First-principles data

| Crystal | Method | Volume [Å³ per atom] | experiment |
|---|---|---|---|
| T2-Mo5B2Si | r2SCAN | 13 | volume = 12.46 Å³/atom (diffraction) |